{"formula": "AuCu3-type YSn₃", "sg": "Pm3̄m, no. 221", "xc": "DFT-r2SCAN", "formation energy from the elements [eV per atom]": -0.4, "expt.": "formation enthalpy = -209.2 kJ/mol (calorimetry)"}
{"formula": "Cs₂InBiBrCl₅", "sg": "I4mm, no. 107", "xc": "PET-OMat-S (machine-learned potential)", "formation energy from the elements [eV per atom]": -1.5}
{"formula": "ThPb", "sg": "I4₁/amd, no. 141", "xc": "DFT-r2SCAN", "formation energy from the elements [eV per atom]": -0.4}
{"formula": "HfGeSi₂S₈", "sg": "P3m1, no. 156", "xc": "DFT-PBE", "formation energy from the elements [eV per atom]": -0.3}
{"formula": "LaRu₃Si₂", "sg": "P6/mmm, no. 191", "xc": "DFT (LDA)", "formation energy from the elements [eV per atom]": -0.6}
{"formula": "FeIr₃Sn₄", "sg": "R3, no. 146", "xc": "DFT-PBEsol", "remark": "not the ground state", "formation energy from the elements [eV per atom]": 0.0}
{"formula": "HfCr₂Ta₃N₆", "sg": "Pmm2, no. 25", "xc": "MACE-MPA-0 (machine-learned potential)", "formation energy from the elements [eV per atom]": -0.9}
{"formula": "orthorhombic tridymite (SiO2)", "sg": "C2221", "xc": "DFT (LDA)", "formation energy from the elements [eV per atom]": -3.1, "expt.": "SiO2 (alpha, P3121): formation enthalpy = -910.94 kJ/mol (298 K)"}
{"formula": "BaMg₂Pb", "sg": "P4/mmm, no. 123", "xc": "DFT-PBEsol", "formation energy from the elements [eV per atom]": -0.1}
{"formula": "Nb₂MoWFe₈", "sg": "P3m1, no. 156", "xc": "DFT-PBEsol", "remark": "doubtful", "formation energy from the elements [eV per atom]": -0.1}
{"formula": "VPdTe₂S₂", "sg": "P2/m, no. 10", "xc": "DFT-r2SCAN", "formation energy from the elements [eV per atom]": -0.4}
{"formula": "Ga4PAs3", "sg": "I-42m", "xc": "MACE-MPA-0 (machine-learned potential)", "formation energy from the elements [eV per atom]": -0.4}
{"formula": "ordered AlAs₀.₂₅P₀.₇₅", "sg": "P4̄3m, no. 215", "xc": "DFT-PBE", "formation energy from the elements [eV per atom]": -0.6}
{"formula": "Ta₃ZrC₄", "sg": "Cmmm, no. 65", "xc": "DFT-r2SCAN", "formation energy from the elements [eV per atom]": -0.8}
{"formula": "Ta₂C", "sg": "Pbcn, no. 60", "xc": "PET-OMat-S (machine-learned potential)", "formation energy from the elements [eV per atom]": -0.6, "expt.": "Ta2C (P-3m1): formation enthalpy = -197.5 kJ/mol, or -0.6823 eV/atom (298 K)"}
{"formula": "TaTiS₄", "sg": "P6̄m2, no. 187", "xc": "DFT-PBE", "remark": "doubtful: it includes the strain energy of another functional's geometry", "formation energy from the elements [eV per atom]": -1.2}
{"formula": "Li₃Hf₂Ir₃B", "sg": "R3m, no. 160", "xc": "DFT-PBEsol", "formation energy from the elements [eV per atom]": -0.4}
{"formula": "YSi₂TaO₈", "sg": "I4̄m2, no. 119", "xc": "DFT-PBEsol", "formation energy from the elements [eV per atom]": -3.0}
{"formula": "LaNi₂Si", "sg": "R3̄m, no. 166", "xc": "DFT-PBEsol", "formation energy from the elements [eV per atom]": -0.7}
{"formula": "Pt₄NiGe₅", "sg": "P3m1, no. 156", "xc": "DFT-PBEsol", "remark": "doubtful: it includes the strain energy of another functional's geometry", "formation energy from the elements [eV per atom]": -0.3}
{"formula": "Hf₃Sn₂Se₆Te₄", "sg": "P3m1, no. 156", "xc": "DFT (LDA)", "remark": "doubtful: it includes the strain energy of another functional's geometry", "formation energy from the elements [eV per atom]": -0.8}
{"formula": "AuInCr₄Te₈", "sg": "F4̄3m, no. 216", "xc": "DFT-r2SCAN", "remark": "doubtful: it includes the strain energy of another functional's geometry", "formation energy from the elements [eV per atom]": -0.4}
{"formula": "Pt2GeSi", "sg": "P4/mmm", "xc": "AM05", "formation energy from the elements [eV per atom]": -0.3}
{"formula": "ZrAg", "sg": "R3̄m, no. 166", "xc": "DFT-r2SCAN", "formation energy from the elements [eV per atom]": 0.1}